Q: What does MACE-MPA-0 (machine-learned potential) give for Hf3TiO8 (Amm2)?
A: The atomic volume is 11.0 Å³ per atom.

Task: estimate the PET-OMat-S (machine-learned potential) result for trigonal AlAs6Ga5 (P3m1, no. 156).
Answer: atomic volume 23.8 Å³ per atom

Task: estimate the GFN1-xTB (tight binding) result for monoclinic Pt2S8SnTi (C2/m, no. 12) (remark: doubtful: it relaxed to a cell whose proportions differ from the given one's by over 8%).
Answer: atomic volume 19.0 Å³ per atom

Q: What does MACE-MPA-0 (machine-learned potential) give for rhombohedral Al2BaO6Zr (R32, no. 155)?
A: The atomic volume is 11.2 Å³ per atom.

Task: estimate the GFN1-xTB (tight binding) result for rhombohedral AlAs3Ga6P4 (R3m, no. 160).
Answer: atomic volume 22.9 Å³ per atom

Q: What does RPBE give for trigonal AlGaInP3 (P3m1, no. 156) (-3% (0001) biaxial strain)?
A: The atomic volume is 22.1 Å³ per atom.

Task: estimate the SevenNet-0 (machine-learned potential) result for monoclinic As4BGaIn2 (Pm, no. 6).
Answer: atomic volume 23.3 Å³ per atom

Q: What does LDA give for KBr (Pm-3m)?
A: The atomic volume is 28.1 Å³ per atom.
Experiment gives KBr (Fm-3m) a volume of 35.94 Å³/atom (diffraction).